Calculated properties

With r²SCAN, we obtain for Cd<sub>3</sub>PbTe<sub>4</sub> (space group No. 221) an enthalpy of formation of -0.39 eV atom⁻¹.
Calculations on HfIrIn5 (space group P4/mmm) with HSE06 yield an enthalpy of formation of -0.22 eV atom⁻¹.
Calculations on Zr<sub>4</sub>FeNiBi<sub>2</sub> (space group No. 6) with PBEsol yield an enthalpy of formation of -0.36 eV atom⁻¹.
Calculations on CaFeNiSi<sub>2</sub> (space group No. 22) with vdW-DF2 (remark: doubtful: it includes the strain energy of another functional's geometry) yield an enthalpy of formation of -0.40 eV atom⁻¹.
With r2SCAN+rVV10, we obtain for InAl<sub>3</sub>AsPSb<sub>2</sub> (space group No. 24) (remark: doubtful: it includes the strain energy of another functional's geometry) an enthalpy of formation of -0.34 eV atom⁻¹.
Calculations on Zn<sub>2</sub>Ge<sub>2</sub>PAs<sub>3</sub> (space group No. 38) with PET-OMat-S (machine-learned potential) yield an enthalpy of formation of -0.11 eV atom⁻¹.
Calculations on CsRb<sub>3</sub>Gd<sub>4</sub>Se<sub>8</sub> (space group No. 166) with r²SCAN yield an enthalpy of formation of -2.00 eV atom⁻¹.
Calculations on CuAgSn (space group No. 166) with PET-OMat-S (machine-learned potential) yield an enthalpy of formation of 0.06 eV atom⁻¹.
Calculations on Au<sub>7</sub>Zn<sub>2</sub> (space group No. 162) with r²SCAN yield an enthalpy of formation of -0.09 eV atom⁻¹.
With vdW-DF2, we obtain for Pt<sub>3</sub>C (space group No. 182) an enthalpy of formation of 0.41 eV atom⁻¹.
Calculations on InAlAs2 (space group P3m1) with r²SCAN yield an enthalpy of formation of -0.48 eV atom⁻¹.
Calculations on PbSrBiSbO<sub>6</sub> (space group No. 216) with AM05 yield an enthalpy of formation of -1.48 eV atom⁻¹.
Calculations on Ru<sub>2</sub>Rh<sub>2</sub>Co (space group No. 160) with MACE-MPA-0 (machine-learned potential) yield an enthalpy of formation of 0.10 eV atom⁻¹.
Calculations on KNi<sub>2</sub>S<sub>2</sub> (space group No. 139) with r²SCAN yield an enthalpy of formation of -0.72 eV atom⁻¹.
With PET-OMAD-S (machine-learned potential), we obtain for Cu7Pb (space group Fm-3m) an enthalpy of formation of 0.19 eV atom⁻¹.
With LDA, we obtain for La<sub>3</sub>LuTe<sub>2</sub>SeS (space group No. 6) (remark: doubtful: it includes the strain energy of another functional's geometry) an enthalpy of formation of -1.80 eV atom⁻¹.
Calculations on Ag<sub>7</sub>Mg (space group No. 69) with rMS-RPBEl yield an enthalpy of formation of -0.09 eV atom⁻¹.
With RPA@PBEsol, we obtain for SrPtCuZn (space group R3m) (remark: doubtful: it includes the strain energy of another functional's geometry) an enthalpy of formation of -0.48 eV atom⁻¹.
Calculations on Pb<sub>4</sub>Sn<sub>3</sub>S<sub>6</sub>Se (space group No. 8) with r²SCAN yield an enthalpy of formation of -0.55 eV atom⁻¹.
Calculations on TiMo2Si2C5 (space group P3m1) with PBEsol yield an enthalpy of formation of 0.13 eV atom⁻¹.
Calculations on AlTeF (space group P-1) with r2SCAN+D3(BJ) yield an enthalpy of formation of -1.83 eV atom⁻¹.
Calculations on Rh3Ni3Ru2Al8 (space group P4/mmm) (P4/mmm order with 83% unlike pairs) with LDA (remark: doubtful: it includes the strain energy of another functional's geometry) yield an enthalpy of formation of -0.83 eV atom⁻¹.
With HSE06, we obtain for BaZn<sub>2</sub>Si (space group No. 160) an enthalpy of formation of -0.18 eV atom⁻¹.
Calculations on Ag<sub>3</sub>CuRu<sub>2</sub> (space group No. 38) with PBEsol yield an enthalpy of formation of 0.57 eV atom⁻¹.
With HSE06, we obtain for MnGeSe<sub>4</sub> (space group No. 12) (remark: doubtful: it includes the strain energy of another functional's geometry) an enthalpy of formation of -0.32 eV atom⁻¹.
Calculations on W<sub>2</sub>Ta<sub>3</sub>C<sub>5</sub> (space group No. 166) with r²SCAN yield an enthalpy of formation of -0.32 eV atom⁻¹.
Calculations on CuPdCo<sub>2</sub>O<sub>4</sub> (space group No. 10) with PBEsol yield an enthalpy of formation of -0.94 eV atom⁻¹.
With PBEsol, we obtain for BaMgCu<sub>2</sub>P<sub>2</sub> (space group No. 164) an enthalpy of formation of -0.64 eV atom⁻¹.
With MS2, we obtain for FeSi-type PtAl (remark: doubtful: it includes the strain energy of another functional's geometry) an enthalpy of formation of -1.06 eV atom⁻¹. Experimentally, PtAl (P213) has a formation enthalpy of -199.9 kJ/mol, or -1.036 eV/atom (quoted from the de Boer and Pretorius compilations).
Calculations on Hf<sub>2</sub>NbFe<sub>4</sub>Ge<sub>4</sub> (space group No. 71) with PBEsol yield an enthalpy of formation of -0.45 eV atom⁻¹.
With PBEsol, we obtain for Au<sub>3</sub>Bi (space group No. 59) an enthalpy of formation of 0.00 eV atom⁻¹.
With r²SCAN, we obtain for WCoNi<sub>2</sub> (space group No. 139) an enthalpy of formation of 0.04 eV atom⁻¹.